With hybrid DFT (HSE06), we obtain for MnCu2SiS4 [Pmn21] a D_calc of 3.718 g/cm³, an average nearest-neighbour interatomic distance of 2.219 Å, an a of 7.553 Å, a lattice constant b of 6.455 Å, a c of 6.199 Å and an average distance from Mn to its 4 nearest neighbors of 2.452 Å. In the lab, MnCu2SiS4 (Pmn21) shows a density of 3.8 g/cm³ (orthorhombic) and a = 7.536, b = 6.442, c = 6.187 Å (295 K, powder XRD, on the paper's own axes).